First-principles data

- In4BSb5 in Cm, #8: DFT (PBE) density ρ 5.572 g/cm^3, mean nearest-neighbour (NN) spacing 2.646 Å, a 14.84 Å, cell length b 4.471 Å, c-axis lattice parameter 11.04 Å, lattice parameter β (conventional cell) 118.6 °
- Pb5Si3C4 in Pm, #6: revTPSS (remark: doubtful: it includes the strain energy of another functional's geometry) formation energy per atom 0.85 eV atom⁻¹
- ordered Sc0.5In0.5N in C2/m, #12, ε_biax = -1.5% in the (001) plane: r2SCAN meta-GGA orientationally averaged effective hole mass (harmonic average) 0.546 mₑ
- Sb4N3F3 in C2/m, #12, pressure: 12 GPa: DFT (PBEsol) a 11.35 Å, cell length b 3.583 Å, c-axis lattice parameter 9.026 Å, density ρ 7.450 g/cm^3, mean nearest-neighbour (NN) spacing 2.157 Å, minimum first-shell coordination distance d_min of N 2.071 Å
- InSbTe3 in Immm, #71, pressure: 2 GPa: DFT (PBE) (remark: doubtful) electronic DOS in a window of about ±0.2 eV centered on the Fermi energy 0.377 states/eV per atom
- MnPS3 in C2/m, #12, +2.25% [010] uniaxial strain: PBE0 calculated energy band gap 3.69 eV [measured: unstrained MnPS3 (monoclinic, C2/m): band gap 3.0 eV]
- Hf2Ta2TiSe10 in P3m1, #156: PBE+D3(BJ) electronic DOS in a window of about ±0.4 eV centered on the Fermi energy 0.355 states/eV per atom
- TlAlSSe in R3m, #160, ε_biax = +2.25% in the (0001) plane: DFT (PBEsol) volume per atom 22.4 Å³ per atom
- NiO in P42/mmc, #131, -1% [100] uniaxial strain: DFT (PBEsol) min. optical phonon freq. at Γ (imag. as negative) 216.2 cm^-1
- InCu7O4 in P2/m, #10, +1.5% [001] uniaxial strain: DFT (PBE) (remark: doubtful: the gap is so narrow that the bands may be inverted) orientationally averaged effective hole mass (harmonic average) 0.954 mₑ
- KNbF3 in Pm-3m, #221, pressure: 12 GPa: DFT (PBE) electronic DOS in a window of about ±0.2 eV centered on the Fermi energy 1.012 states/eV per atom
- NbN in Fm-3m: DFT (PBEsol) electronic DOS in a window of about ±0.2 eV centered on the Fermi energy 0.481 states/eV per atom, average band velocity magnitude at E_F 8.447 10⁵ m/s
- orthorhombic tridymite (SiO2) in C2221, #20: DFT-LDA calculated energy band gap 5.84 eV [measured: SiO2 (phase not stated): band gap 9.0 eV (indirect)]
- GeS, 2D sheet, in-plane uniaxial ε = -1.2%, ⊥ shortest lattice translation: DFT (PBEsol) min. optical phonon freq. at Γ (imag. as negative) 82.82 cm^-1
- VWN2 in Pmm2, #25: PET-OMat-S (machine-learned potential) compression modulus 355 GPa
- Ge2BiSbTe5 in R3m, #160, pressure: 3 GPa: DFT-LDA volume per atom 27.9 Å³ per atom
- Ti2PtNiSi4 in Pm, -0.5% biaxial strain in the (001) plane: DFT-LDA electronic DOS in a window of about ±0.2 eV centered on the Fermi energy 0.333 states/eV per atom, E_strained − E_unstrained 0.566 meV/atom, average in-plane normal stress (+ tensile, − compressive) -1.111 GPa
- rock-salt SnSe: DFT-LDA volume per atom 26.5 Å³ per atom [measured: volume 27.27 Å³/atom (diffraction)]
- TlScSe2 in R-3m, #166: rev-vdW-DF2 (remark: doubtful) electron effective mass m* 0.83 mₑ
- InGaAlN3 in P3m1, -2.4% uniaxial strain along [0001]: DFT (PBEsol) E_strained − E_unstrained 7.381 meV/atom, tension-positive uniaxial stress -7.771 GPa
- Ti3Ir3GeSi2 in P-62m, #189: DFT (PBE) density ρ 10.42 g/cm^3, mean nearest-neighbour (NN) spacing 2.510 Å, a 6.324 Å, c-axis lattice parameter 3.905 Å, mean distance between the iridium site and the 12 closest atoms 2.779 Å
- CoTiO2Br2, sheet: WC electronic DOS in a window of about ±0.2 eV centered on the Fermi energy 0.316 states/eV per atom, degree of spin polarisation around E_F -65.02 %, largest local magnetic moment (spin contribution) 2.408 μ_B
- BaCaNb2O6 in P4/mmm, #123: DFT (PBE) (remark: doubtful) electronic DOS in a window of about ±0.2 eV centered on the Fermi energy 0.250 states/eV per atom
- ordered In0.25Al0.75P in Amm2, #38: GFN1-xTB (tight binding) volume per atom 22.7 Å³ per atom
- ZrSnS3Se in P3m1, #156: GW (G0W0 from LDA) calculated energy band gap 0.78 eV
- BiSb3S6, sheet: LAK (remark: doubtful) EA 4.90 eV
- MgFeO2 in Pmmm, -0.5% biaxial strain in the (001) plane: DFT (PBE) net magnetic moment μ 0.00 Bohr magnetons per atom
- K2SnGeCl6 in Pm: LAK calculated energy band gap 3.41 eV
- TiWIr3Ni3 in Pmm2, #25: DFT (PBE) formation energy per atom -0.38 eV atom⁻¹
- Ru3Ni in P-6m2, +3% biaxial strain in the (0001) plane: DFT (PBE) electronic DOS in a window of about ±0.2 eV centered on the Fermi energy 1.060 states/eV per atom, average band velocity magnitude at E_F 3.829 10⁵ m/s, E_strained − E_unstrained 38.76 meV/atom, average in-plane normal stress (+ tensile, − compressive) 14.51 GPa
- MgCo6Si4Ge2 in P3m1, +2% biaxial strain in the (0001) plane: BLYP electronic DOS in a window of about ±0.4 eV centered on the Fermi energy 0.490 states/eV per atom
- Sc3TaO7 in C2221, +0.8% biaxial strain in the (010) plane: DFT (PBE) (remark: doubtful) orientationally averaged effective hole mass (harmonic average) 2.066 mₑ